Computed values

Crystal & Symmetry & Case & observed & Theory & Result \\
\hline
Bi$_{2}$ZnCrO$_{6}$ & No. 8 & - & - & r2SCAN+U & electrons per atom (filled shells, Cr 3d) 4.0; band centre from the valence band top (filled shells, Cr 3d) -3.23 eV; electrons per atom (filled shells, O 2p) 5.0; band centre from the valence band top (filled shells, O 2p) -3.32 eV \\
La$_{5}$Cu$_{4}$AuAl$_{15}$ & No. 107 & - & - & r2SCAN meta-GGA & electrons per atom (filled shells, La 5d) 2.4; band centre from the Fermi level (filled shells, La 5d) -2.09 eV; electrons per atom (filled shells, La 4f) 0.1; band centre from the Fermi level (filled shells, La 4f) -1.64 eV; electrons per atom (filled shells, Cu 3d) 9.7; band centre from the Fermi level (filled shells, Cu 3d) -3.57 eV \\
La$_{8}$CoPdPt$_{2}$ & No. 10 & - & - & r2SCAN meta-GGA & formation energy -0.53 eV/atom \\
CaLa2Cu2Al7 & R-3m & - & - & r2SCAN meta-GGA & interband ε2 (0.5 eV) 42; interband ε2 (0.75 eV) 40; interband ε2 (1 eV) 40; interband ε2 (1.25 eV) 35; interband ε2 (1.5 eV) 37; interband ε2 (2 eV) 29 \\
Rh$_{4}$PtGa & No. 65 & - & - & r2SCAN meta-GGA & states at Fermi level with spin-orbit coupling 1.05 per eV per atom \\
TaNi$_{12}$Ge$_{3}$ & No. 123 & - & - & r2SCAN meta-GGA & states at Fermi level with spin-orbit coupling 0.22 per eV per atom \\
Na$_{4}$Ge$_{2}$Te$_{5}$ & No. 2 & - & volume = 31.18 Å³/atom (diffraction) & r2SCAN+rVV10 & volume 30.5 Å³/atom \\
Cs$_{4}$Sn$_{3}$Br$_{10}$ & No. 139 & 119Sn Mössbauer spectrum & - & r2SCAN+rVV10 & mean isomer shift against CaSnO3 or SnO2 4.03 mm/s \\